{"formula": "Ca6MnN5", "sg": "P63/mcm", "case": "spins antiparallel between neighbouring (0001) planes", "xc": "HSE06 hybrid DFT", "remark": "doubtful: it includes the strain energy of another functional's geometry", "energy relative to the FM-initialized state [meV per Mn atom]": -13.96}
{"formula": "Ga2AlP3", "sg": "P3m1", "case": "+1.2% axial strain in the [1-100] direction", "xc": "DFT (PBE)", "mean atomic volume [Å^3/atom]": 21}
{"formula": "Cs3YBr6", "sg": "Fm-3m", "xc": "HSE06 hybrid DFT", "calculated band-gap energy [eV]": 5.1}
{"formula": "NbCoNiAl", "sg": "P4mm", "xc": "PET-OMat-S (machine-learned potential)", "remark": "without LO-TO splitting", "top zone-centre optical mode [cm⁻¹]": 330}
{"formula": "ZnCd2WN4", "sg": "Pc", "case": "+1.5% biaxial strain in the (001) plane", "xc": "DFT (PBEsol)", "mean atomic volume [Å^3/atom]": 14}
{"formula": "HgIn", "sg": "R-3m", "xc": "DFT (PBEsol)", "electronic density of states near the Fermi level (within about 0.2 eV) [states/eV per atom]": 0.401, "mean carrier speed at the Fermi energy [10⁵ m/s]": 13.02}
{"formula": "cubic BaZrO3", "sg": "Pm-3m", "case": "started as Amm2", "xc": "DFT (PBE)", "energy relative to the Pm-3m phase [meV per atom]": 0.10, "νH": 0.245, "vL (polycrystal) [km s⁻¹]": 6.701, "S-wave velocity of the polycrystalline material [km s⁻¹]": 3.895, "Debye temperature from elastic wave velocities [K]": 518.7, "lab value": "Poisson's ratio = 0.31, Debye temperature = 544 K (from elastic constants, ultrasonic pulse echo)"}
{"formula": "PdNi7Si4", "sg": "P-3m1", "case": "at p = 5 GPa", "xc": "SevenNet-0 (machine-learned potential)", "mean atomic volume [Å^3/atom]": 11}
{"formula": "Al4PN3", "sg": "P-43m", "xc": "DFT (PBEsol)", "remark": "doubtful", "Voigt–Reuss–Hill shear modulus [GPa]": 79.31, "polycrystalline Young's modulus (Hill) [GPa]": 203.4, "elastic stiffness coefficient c11 [GPa]": 222.5, "elastic stiffness coefficient c12 [GPa]": 122.5, "elastic stiffness coefficient c44 [GPa]": 108.1, "νH": 0.282}
{"formula": "CdInAlO4", "sg": "R3m", "xc": "PBE0", "calculated band-gap energy [eV]": 3.1}
{"formula": "CdZn3Se4", "sg": "Pmm2", "case": "+1.2% (100) biaxial strain", "xc": "Stillinger-Weber (force field)", "mean atomic volume [Å^3/atom]": 24}
{"formula": "10H-ZnS", "sg": "P63mc", "case": "+0.8% biaxial strain in the (10-10) plane", "xc": "Stillinger-Weber (force field)", "strain energy [meV per atom]": 0.746, "average in-plane stress (tensile positive) [GPa]": 0.754}
{"formula": "GeSnO4", "sg": "F-43m", "xc": "DFT (PBE)", "theoretical density [g cm⁻³]": 2.806, "avg. NN distance rNN [Å]": 1.768, "a [Å]": 8.455, "⟨dNN⟩ (Sn site, 4-fold coordination) [Å]": 1.924}
{"formula": "Pt7Ni", "sg": "P2/m", "case": "+1% (001) biaxial strain", "xc": "DFT (PBEsol)", "calculated band-gap energy [eV]": 0.0}
{"formula": "trigonal tellurium", "case": "+2% biaxial strain parallel to (0001), zero out-of-plane strain", "xc": "WC", "calculated band-gap energy [eV]": 0.2, "lab value": "unstrained Te (hexagonal, P3121): band gap = 0.34 eV"}
{"formula": "Cu2MgSi2O6", "sg": "R-3", "xc": "MACE-MPA-0 (machine-learned potential)", "mean atomic volume [Å^3/atom]": 13}
{"formula": "Hf3InN4", "sg": "Pm-3m", "xc": "DFT (PBEsol)", "electronic density of states near the Fermi level (within about 0.2 eV) [states/eV per atom]": 0.316}
{"formula": "SbGa4As5", "sg": "Cm", "xc": "r2SCAN meta-GGA", "remark": "doubtful: it includes the strain energy of another functional's geometry", "heat of formation [eV per atom]": -0.3}
{"formula": "Ni-diopside (CaNiSi2O6)", "case": "+2% axial strain in the [001] direction", "xc": "DFT (PBE)", "a [Å]": 9.898, "b [Å]": 8.959, "unit cell dimension c [Å]": 5.402, "theoretical density [g cm⁻³]": 3.647, "avg. NN distance rNN [Å]": 1.746, "shortest Si nearest-neighbour distance [Å]": 1.608, "lab value": "CaNiSi2O6 (C2/c): a = 9.734, b = 8.891, c = 5.228 Å (single crystal, single-crystal X-ray diffraction, on the paper's own axes)"}
{"formula": "langasite-type Sr3Al3Si2TaO14", "xc": "DFT (PBEsol)", "me* [m0]": 0.93}
{"formula": "PTaO4", "sg": "Cmmm", "xc": "SevenNet-0 (machine-learned potential)", "K0 [GPa]": 280}
{"formula": "ScInN2", "sg": "R-3m", "xc": "DFT (PBEsol)", "elastic stiffness coefficient c33 [GPa]": 357.7, "elastic stiffness coefficient c44 [GPa]": 86.11, "νH": 0.261, "vL (polycrystal) [km s⁻¹]": 7.225, "S-wave velocity of the polycrystalline material [km s⁻¹]": 4.111, "Debye temperature from elastic wave velocities [K]": 594.4}
{"formula": "Mn3Fe3Ni2", "sg": "P4mm", "xc": "SevenNet-0 (machine-learned potential)", "heat of formation [eV per atom]": 0.0}
{"formula": "Ca3ZnO4", "sg": "Pmm2", "xc": "vdW-DF-cx", "me* [m0]": 0.37}